First-principles data

As measured, Sr2GaTaO6 (I4/m) has a volume of 12.27 Å³/atom (298 K, diffraction).
Task: estimate the SevenNet-l3i5 (machine-learned potential) result for Sr2GaTaO6 (space group P4/mcc).
Answer: V/N 12.8 Å³/atom

As measured, ZnTe (F-43m) has a volume of 28.22 Å³/atom (diffraction).
Q: What does GGA-PBEsol give for cubic ZnTe?
A: The V/N is 27.9 Å³/atom.

Task: estimate the GGA-PBE result for CuGaSSe (space group P3m1).
Answer: V/N 21.5 Å³/atom

Q: What does r2SCAN meta-GGA give for Rb4F2BrCl (space group P4/m)?
A: The V/N is 28.8 Å³/atom.

Q: What does GFN1-xTB (tight binding) give for GeSi5 (space group C2/m)?
A: The V/N is 22.3 Å³/atom.

Q: What does PBE+D3(BJ) give for Mg2Zn2Br3Cl5 (space group P1)?
A: The V/N is 23.3 Å³/atom.

In experiments on Ge (Fd-3m), the volume is 22.64 Å³/atom (298 K, diffraction).
Q: What does r2SCAN meta-GGA give for diamond-cubic Ge (space group Fd-3m)?
A: The V/N is 22.9 Å³/atom.

Task: estimate the GGA-PBE result for Zr5CN4 (space group I4/mmm).
Answer: V/N 12.3 Å³/atom

When NaVO3 (Cc) is measured, the volume is 13.74 Å³/atom (diffraction).
Task: estimate the GGA-PBE result for α-NaVO3.
Answer: V/N 15.0 Å³/atom

Task: estimate the PET-OMAD-S (machine-learned potential) result for In2GaSb3 (space group P3m1).
Answer: V/N 32.6 Å³/atom

Q: What does r2SCAN meta-GGA give for InSn (space group P4/mmm)?
A: The V/N is 26.9 Å³/atom.

Task: estimate the vdW-DF result for Na3Ag2F5 (space group Immm).
Answer: V/N 15.1 Å³/atom

Task: estimate the SevenNet-0 (machine-learned potential) result for Ge2STe (space group Cm) (remark: doubtful: it relaxed to a cell whose proportions differ from the given one's by over 8%).
Answer: V/N 26.7 Å³/atom

When SnSe (Fm-3m) is measured, the volume is 27.27 Å³/atom (diffraction).
Task: estimate the rev-vdW-DF2 result for alpha-SnSe (space group Pnma).
Answer: V/N 27.5 Å³/atom

Task: estimate the MACE-MPA-0 (machine-learned potential) result for Zr4MnAl7 (space group Amm2).
Answer: V/N 17.4 Å³/atom

Q: What does SevenNet-l3i5 (machine-learned potential) give for Hf6CoNi3Si6 (space group Cm)?
A: The V/N is 15.3 Å³/atom.